compound; space group; case; theory; volume per atom [Å3/atom]; observed
B2 nickel monoaluminide; Pm-3m; +2% uniaxial strain along [110]; GGA-PBEsol; 12; unstrained NiAl (Pm-3m): volume 11.96 Å³/atom (diffraction)